Calculated properties

rutile ferrous fluoride ((001) in-plane biaxial strain of -1%) was studied in HSE06, where its computed direct gap Eg,dir equals 3.938 eV and its maximum site-projected spin moment equals 3.724 μB. In the lab, unstrained FeF2 (rutile, P42/mnm) shows an ordered moment of 4.05 μB (powder, for Fe, neutron diffraction). Within PBEsol, RhPtCuAl (space group F-43m) (at 6 GPa) is found to have a D(E) averaged from about 0.2 eV below to about 0.2 eV above EF of 0.671 states/eV per atom and a mean magnitude of the group velocity on the Fermi surface of 4.063 10⁵ m/s.